| Formula | Space group | Case | Method | Remark | Result | expt. |
|---|---|---|---|---|---|---|
| Cu3 Mn1 Ti4 | P4/mmm | - | r²SCAN | - | E_f -0.12 eV/atom | - |
| Al3 S4 | C2/m | lattice parameters set to Sc3S4 values | r²SCAN | - | mean density of states in a window of roughly ±0.2 eV centred on EF 0.201 states/eV per atom | - |
| Pd4CuIn | C2/m | - | PET-OMAD-S (machine-learned potential) | - | GH 47.20 GPa; isotropic Young's modulus in the Voigt–Reuss–Hill (VRH) scheme 129.4 GPa; Poisson's ratio (Voigt–Reuss–Hill average) 0.370; longitudinal acoustic velocity (polycrystalline average) 4.511 km/s; vt (polycrystal) 2.046 km/s; θD from elastic constants 279.5 K | - |
| Au2CoSn | P4/mmm | - | AM05+SOC | - | net magnetic moment μ 0.38 μB per atom | - |
| Cu3 Fe6 Ni2 Pd1 | P4/mmm | (001) in-plane biaxial strain of -0.75% | GGA-PBEsol | - | net magnetic moment μ 1.45 μB per atom | - |
| Al1 Fe5 Ti6 | Immm | - | OFR2 | - | calculated Eg 0.00 eV | - |
| infinite-layer LaNiO2 | - | - | OFR2 | - | mean density of states in a window of roughly ±0.2 eV centred on EF 0.245 states/eV per atom; average electron speed at the Fermi level 4.156 10⁵ m/s; spin polarization ratio near the Fermi energy -14.16 %; highest spin moment of any atom 0.681 Bohr magnetons | - |
| C2 Si1 Zr1 | P3m1 | (0001) in-plane biaxial strain of -1% | GGA-PBEsol | - | ε⊥ (normal to the (0001) plane) 0.606 % | - |
| YTaN2O | Ima2 | - | GGA-PBEsol | - | mean atomic volume 12.2 Å^3/atom | - |
| Ni1 Pt2 Ru5 | R-3m | - | MACE-MPA-0 (machine-learned potential) | - | C11 368.2 GPa; C12 264.8 GPa; C13 126.0 GPa; C33 472.0 GPa; C44 -46.98 GPa | - |
| Mo1 P1 | P6_3/mmc | - | HSE | - | bulk modulus 246 GPa | Mo1 P1 (WC-type hexagonal, P-6m2): bulk modulus = 213 GPa (powder, 300 K, high-pressure synchrotron XRD) |
| Cu1 P1 S3 | C2/m | C2/m atomic arrangement with 43% mixed pairs | WC | doubtful: it includes the strain energy of another functional's geometry | E_f 0.01 eV/atom | - |